Simulation summary

ordered Sn0.5GeSi1.5N4 in #6, In substitutional on Si (In_Si) (site 3 of 3), 11.1% In-doped by B3LYP -> calculated widest band gap in the vicinity of the Fermi level 2.720 eV, largest on-site spin moment 0.385 Bohr magnetons
ordered Mg0.5Hg0.5Te in #160, Ag substitutional on Mg (Ag_Mg), 1 in every 7 substituted by DFT (r2SCAN) (remark: doubtful) -> calculated widest band gap in the vicinity of the Fermi level 0.572 eV, calculated highest occupied to lowest unoccupied eigenvalue gap 0.000 eV
ordered ZnS0.25Se0.25Te0.5 in #156 by HSE06@PBE -> calculated widest band gap in the vicinity of the Fermi level 1.294 eV, calculated highest occupied to lowest unoccupied eigenvalue gap 1.294 eV
stishovite (SiO2), P substitutional on O (P_O), 1-in-16 doping, with -3.6% equibiaxial strain parallel to (001) by PBE+rVV10L -> calculated widest band gap in the vicinity of the Fermi level 1.430 eV, calculated highest occupied to lowest unoccupied eigenvalue gap 0.530 eV; vs experimental value: undoped SiO2 (P42/mnm): optical gap 8.75 eV (single crystal, 290 K, optical absorption threshold)
TlInS2-II in R-3m, neutral In-on-Tl antisite, 28-atom cell by DFT (PBE) -> calculated widest band gap in the vicinity of the Fermi level 0.391 eV, calculated highest occupied to lowest unoccupied eigenvalue gap 0.391 eV; vs experimental value: undoped TlInS2 (monoclinic layered, C2/c): band gap 2.23 eV (300 K, optical measurements)
α-SnSe by DFT (LDA) -> calculated widest band gap in the vicinity of the Fermi level 0.476 eV, calculated highest occupied to lowest unoccupied eigenvalue gap 0.476 eV; vs experimental value: band gap 0.9 eV (approximate)
AlIn3P4 in P-43m, Hg substituting for Al, 1 in 4 by AM05 -> calculated widest band gap in the vicinity of the Fermi level 0.922 eV, calculated highest occupied to lowest unoccupied eigenvalue gap 0.000 eV; vs experimental value: AlIn3P4 (alloy, P63mc): band gap 2.05 eV (nanostructure, 300 K, cathodoluminescence)
zinc-blende AlP in F-43m, neutral Al vacancy, 32-atom cell by hybrid DFT (HSE06) -> calculated widest band gap in the vicinity of the Fermi level 1.065 eV, calculated highest occupied to lowest unoccupied eigenvalue gap 0.750 eV, net magnetic moment of the simulation cell (spin only) 3 Bohr magnetons, largest on-site spin moment 0.285 Bohr magnetons; vs experimental value: undoped AlP (F-43m): band gap 2.45 eV (300 K, indirect)
B3As2Sb in P3m1, Se substituting for As (site 1 of 2), 1 in 8 by PBE+D3(BJ) -> calculated widest band gap in the vicinity of the Fermi level 0.342 eV, calculated highest occupied to lowest unoccupied eigenvalue gap 0.000 eV
ZrSn2S5Se in P3m1, P substituting for Se, 1 in 4 by PBE0 (remark: doubtful) -> calculated widest band gap in the vicinity of the Fermi level 0.553 eV, net magnetic moment of the simulation cell (spin only) 1 Bohr magnetons, largest on-site spin moment 0.237 Bohr magnetons
SnGeSiN4 in #6, neutral Sn vacancy defect (Vac_Sn) (site 1 of 2), 28 atoms/cell by r²SCANh -> calculated widest band gap in the vicinity of the Fermi level 0.344 eV, calculated highest occupied to lowest unoccupied eigenvalue gap 0.283 eV, net magnetic moment of the simulation cell (spin only) 4 Bohr magnetons, largest on-site spin moment 0.790 Bohr magnetons
AlGa2AsSb2 in #44, Sn substitutional on Al (Sn_Al), 1 in every 5 substituted by MS2 -> calculated widest band gap in the vicinity of the Fermi level 0.604 eV, calculated highest occupied to lowest unoccupied eigenvalue gap 0.000 eV
BC2N in P2221, under -0.8% of biaxial strain in the (010) plane by PBE0 -> calculated widest band gap in the vicinity of the Fermi level 4.118 eV, calculated highest occupied to lowest unoccupied eigenvalue gap 4.118 eV; vs experimental value: unstrained BC2N (phase not stated): band gap 2.0 eV
ZnN2O6 in Pa-3, Al substituting for Zn, 1 in 4 by revPBE -> calculated widest band gap in the vicinity of the Fermi level 3.131 eV, calculated highest occupied to lowest unoccupied eigenvalue gap 0.000 eV
Na2HCl in R-3m, Se substituting for Cl, under -0.8% of biaxial strain in the (0001) plane ({111} on the underlying cubic axes), 1 in 7 by PW91 -> calculated widest band gap in the vicinity of the Fermi level 3.561 eV, calculated highest occupied to lowest unoccupied eigenvalue gap 0.000 eV
1T-HfSe2 in P-3m1, Cl substituting for Se, 1 in 18 by r²SCAN+D3(BJ) -> calculated widest band gap in the vicinity of the Fermi level 0.903 eV, calculated highest occupied to lowest unoccupied eigenvalue gap 0.000 eV; vs experimental value: HfSe2 (P-3m1): band gap 1.13 eV (n-type)
Al2Mg3N4 in #15 by DFT (PBEsol) -> calculated widest band gap in the vicinity of the Fermi level 2.766 eV, calculated highest occupied to lowest unoccupied eigenvalue gap 2.766 eV
Mg4AsBr3Cl2 in #189, Cu substitutional on Mg (Cu_Mg) (next to 2 As and 3 Br), 25% Cu-doped by DFT (r2SCAN) (remark: doubtful) -> calculated widest band gap in the vicinity of the Fermi level 1.104 eV
MgSiO3 in #155, neutral O vacancy defect (Vac_O) (next to 2 Mg and 2 Si), 40 atoms/cell by AM05 -> calculated widest band gap in the vicinity of the Fermi level 2.656 eV, calculated highest occupied to lowest unoccupied eigenvalue gap 2.656 eV; vs experimental value: undoped MgSiO3 (enstatite, Pbca): band gap 8.8 eV (300 K, normal-incidence specular reflectance)
ordered In0.75Ga0.25P in #215 by HSE06@PBE -> calculated widest band gap in the vicinity of the Fermi level 1.284 eV, calculated highest occupied to lowest unoccupied eigenvalue gap 1.284 eV; vs experimental value: In0.75Ga0.25P (P63mc): band gap 1.6 eV (nanostructure, 10 K, photoluminescence assigned to band-to-band emission)
GeSi2O6 in #5, N substitutional on O (N_O) (site 3 of 3), 4.17% N-doped by r²SCAN+D3(BJ) -> calculated widest band gap in the vicinity of the Fermi level 2.612 eV, calculated highest occupied to lowest unoccupied eigenvalue gap 1.935 eV
AuKCl4 in #14 by HSE06@PBE (remark: doubtful) -> calculated widest band gap in the vicinity of the Fermi level 2.819 eV
Na6Cl5Br in C2/m by RPBE -> calculated widest band gap in the vicinity of the Fermi level 4.936 eV, calculated highest occupied to lowest unoccupied eigenvalue gap 4.936 eV
MgBaLi2AsPO8 in #143, Hg substitutional on Li (Hg_Li) (site 1 of 2), 25% Hg-doped by DFT (r2SCAN) -> calculated widest band gap in the vicinity of the Fermi level 1.363 eV, calculated highest occupied to lowest unoccupied eigenvalue gap 0.000 eV